{"formula": "Ca1 K4 O8 Pu3", "sg": "R3̄m, rhombohedral", "xc": "r²SCAN", "states at Fermi level with spin-orbit coupling [per eV per atom]": 0.49}
{"formula": "Ti6MoGa", "sg": "P-6m2", "xc": "r²SCAN", "electrons per atom (filled shells, Ga 4p)": 2.7, "band centre from the Fermi level (filled shells, Ga 4p) [eV]": -2.71}
{"formula": "La2 Pd1 Zn5", "sg": "Cmcm, orthorhombic", "xc": "r²SCAN", "interband ε2 (3 eV)": 10, "interband ε2 (5 eV)": 7.6}
{"formula": "La2 Ni1 Sn3", "sg": "Pmm2, orthorhombic", "xc": "r²SCAN", "mean Bader basin volume (La) [Å³]": 24.8, "mean Bader basin volume (Ni) [Å³]": 20.5, "mean Bader basin volume (Sn) [Å³]": 30.9}
{"formula": "MnCoNiGa", "sg": "F-43m", "xc": "r²SCAN", "shear modulus [GPa]": 95.8, "Young's modulus [GPa]": 244, "Poisson ratio": 0.27, "density [g/cm³]": 8.51, "hydrostatic bulk modulus [GPa]": 180, "universal anisotropy index": 1.2}
{"formula": "Ag2 Al3 Ba1", "sg": "C2/m, monoclinic", "xc": "r²SCAN", "unscreened plasma energy of free electrons [eV]": 3.99, "least unscreened plasma energy over polarisations [eV]": 2.31, "lowest plasmon [eV]": 10.63, "plasmonic quality −ε1/ε2 at 633 nm": 0.56, "sunlight absorbed by an opaque piece [%]": 34, "daylight through a 10 nm film [%]": 25}
{"formula": "Ir3 Np2 P4 Tc1", "sg": "P4̄m2, tetragonal", "xc": "r²SCAN", "resistivity times mean free path along worst axis [×10⁻¹⁶ Ω m²]": 89.1}
{"formula": "Nb2 Sb1 Zr1", "sg": "Cmcm, orthorhombic", "xc": "r²SCAN", "absorption of a small sphere in water (400 to 700 nm) [μm²/μm³]": 13, "absorption of a small sphere in water (700 to 1350 nm) [μm²/μm³]": 4.6}
{"formula": "Al2 In3 Ti3", "sg": "P6̄2m, hexagonal", "xc": "r²SCAN", "plasma frequency [eV]": 1.58, "rms Fermi velocity [×10⁵ m/s]": 1.67, "resistivity times mean free path [×10⁻¹⁶ Ω m²]": 35.4, "lowest plasma frequency [eV]": 1.21, "highest plasma frequency [eV]": 2.13, "resistivity times mean free path along best axis [×10⁻¹⁶ Ω m²]": 20.2}
{"formula": "Cd2 P2 Sr1", "sg": "P3̄m1, trigonal", "xc": "r²SCAN", "electron mass (in the ab plane) [m_e]": 0.13, "electron mass (along c) [m_e]": 0.48}
{"formula": "Cu4 Ge4 Lu3", "sg": "Immm, orthorhombic", "xc": "r²SCAN", "states at the Fermi level per eV per atom of its element (Lu 5d)": 0.31, "states at the Fermi level per eV per atom of its element (Lu 4f)": 0.001, "states at the Fermi level per eV per atom of its element (Cu 3d)": 0.078, "states at the Fermi level per eV per atom of its element (Ge 4s)": 0.012, "states at the Fermi level per eV per atom of its element (Ge 4p)": 0.15}
{"formula": "C₈H₁₄CdO₁₂", "sg": "P1̄, triclinic", "xc": "HSE", "calculated least direct gap [eV]": 4.58, "calculated band gap with spin-orbit coupling [eV]": 4.55}
{"formula": "Cl2 Cu4 La5 O4 P4", "sg": "I4/mmm, tetragonal", "xc": "r²SCAN", "volume [Å³ per atom]": 17.8}
{"formula": "Ag3 Pt8 Y1", "sg": "R3m, rhombohedral", "xc": "r²SCAN", "states at the Fermi level per eV per atom of its element (Y 4d)": 0.41, "states at the Fermi level per eV per atom of its element (Pt 5d)": 0.57, "states at the Fermi level per eV per atom of its element (Ag 4d)": 0.036}
{"formula": "Br6 K1 Rb2 Tl1", "sg": "P2₁/c, monoclinic", "xc": "r2SCAN+rVV10", "volume [Å³ per atom]": 36.0}
{"formula": "Cs2 P2 Tc1", "sg": "Ibam, orthorhombic", "xc": "r2SCAN+rVV10", "states at the Fermi level [per eV per atom]": 0.59}
{"formula": "As1 Na1 O6 Os1", "sg": "C2, monoclinic", "xc": "r2SCAN shifted to the HSE06 gap", "calculated onset above band gap [eV]": 0.04, "onset of direct absorption at 10 per μm [eV]": 1.93, "direct absorption at 589 nm [per μm]": 38, "efficiency of an ideal solar cell 0.5 μm thick by direct absorption [%]": 23.8}
{"formula": "Ba2PdPt3As4", "sg": "P-4m2", "xc": "r²SCAN", "states at the Fermi level [per eV per atom]": 0.57}
{"formula": "Au2 Te2 Y5", "sg": "Cmce, orthorhombic", "xc": "r2SCAN+rVV10", "energy of formation [eV per atom]": -1.16}
{"formula": "alpha-ZnP2", "sg": "P43212", "xc": "r²SCAN", "electron density of states mass [m_e]": 1.6, "effective density of conduction states at 300 K [per cm³]": 5.1e+19, "distance to the next conduction band [eV]": 0.03, "hole mass [m_e]": 0.61, "hole density of states mass [m_e]": 1.9, "effective density of valence states at 300 K [per cm³]": 6.7e+19, "experiment": "ZnP2 (P21/c): hole mass = 4.27 m_e (along a, exciton reflectivity and transmission spectra)"}
{"formula": "Al1 C2 V4", "sg": "Cmcm, orthorhombic", "xc": "r²SCAN", "states at the Fermi level per eV per atom of its element (V 3d)": 0.88, "states at the Fermi level per eV per atom of its element (Al 3p)": 0.10, "states at the Fermi level per eV per atom of its element (C 2p)": 0.050}
{"formula": "Ba3LaRhO6", "sg": "R-3c", "xc": "r²SCAN", "electrons per atom (filled shells, Rh 4d)": 7.3, "band centre from the valence band top (filled shells, Rh 4d) [eV]": -2.25, "electrons per atom (filled shells, O 2p)": 5.1, "band centre from the valence band top (filled shells, O 2p) [eV]": -2.64}
{"formula": "Al1 Co1 Cu2 O7 Sr2", "sg": "Ima2, orthorhombic", "xc": "r2SCAN+U", "electron density of states mass [m_e]": 11, "effective density of conduction states at 300 K [per cm³]": 9e+20, "distance to the next conduction band of its spin [eV]": 0.00, "hole mass [m_e]": 5.5, "hole density of states mass [m_e]": 5.0, "effective density of valence states at 300 K [per cm³]": 2.8e+20}
{"formula": "Br7 Mn2 Tl2", "sg": "P1̄, triclinic", "xc": "HSE", "calculated band gap [eV]": 0.47}
{"formula": "Ba3 Cr2 O9 W1", "sg": "P6₃/mmc, hexagonal", "xc": "r2SCAN+U", "net moment [μB per atom]": 0.00}
{"formula": "Al6 Cu1 Ga2", "sg": "Immm, orthorhombic", "xc": "r²SCAN", "mean Bader charge (Cu) [e]": -3.04, "mean Bader charge (Ga) [e]": -2.36, "mean Bader charge (Al) [e]": 1.29}
{"formula": "Ag1 Ba2 Pd6 Si1", "sg": "C2/m, monoclinic", "xc": "r²SCAN", "elastic constant (C11) [GPa]": 111, "elastic constant (C12) [GPa]": 62.1, "elastic constant (C13) [GPa]": 58.3, "elastic constant (C22) [GPa]": 119, "elastic constant (C23) [GPa]": 55.4, "elastic constant (C33) [GPa]": 106}
{"formula": "As1 Cl1 Cu2 O4", "sg": "P2₁/m, monoclinic", "xc": "r2SCAN+U", "volume [Å³ per atom]": 14.0, "experiment": "volume = 13.96 Å³/atom (diffraction)"}
{"formula": "Al3 La2 Li1", "sg": "R3̄m, rhombohedral", "xc": "r²SCAN", "wavelength (dip in reflectance) [nm]": 700, "reflectance (dip in reflectance) [%]": 61}
{"formula": "As1 Cs1 Li1", "sg": "C2/m, monoclinic", "xc": "r2SCAN+rVV10 shifted to the HSE06 gap", "refractive index at 589 nm (at 31° from c)": 2.91, "refractive index at 589 nm (along b)": 3.15, "refractive index at 589 nm (at 39° from a)": 3.24}
{"formula": "N4 Ta2 Zn1", "sg": "Fd3̄m, cubic", "xc": "r²SCAN", "mean Bader basin volume (Zn) [Å³]": 11.2, "mean Bader basin volume (Ta) [Å³]": 9.6, "mean Bader basin volume (N) [Å³]": 13.2}
{"formula": "Ba2Zn2Ga2Cr7Sn2O22", "sg": "P-3m1", "xc": "r2SCAN+U", "net moment [μB per atom]": 0.38}